Cs2AlF5 (Pmn21): theory against experiment

### Volume
| source | value | notes |
|---|---|---|
| DFT (r2SCAN) | 19.21 Å³/atom | calculated |
| lab | 19.29 Å³/atom | 295 K, diffraction |